Simulation summary

With B3LYP, we obtain for zircon-type calcium chromate (at 5 GPa) a calculated smallest direct gap of 3.888 eV. With HSE06 hybrid DFT, we obtain for Mo2SSeTe2 (R3m) (+2.4% biaxial strain in the (0001) plane, other dimensions held) a calculated smallest direct gap of 1.069 eV. With HSE06 hybrid DFT, we obtain for Sr2Sb2O2S3 (C2/m) (-2.4% biaxial strain in the (001) plane) a calculated smallest direct gap of 1.880 eV. Experiment gives unstrained Sr2Sb2O2S3 (P21/c) a band gap of 2.44 eV (powder, diffuse reflectance). Calculations on Pb3HgSe3Te (R3m) with HSE06 hybrid DFT yield a calculated smallest direct gap of 0.992 eV.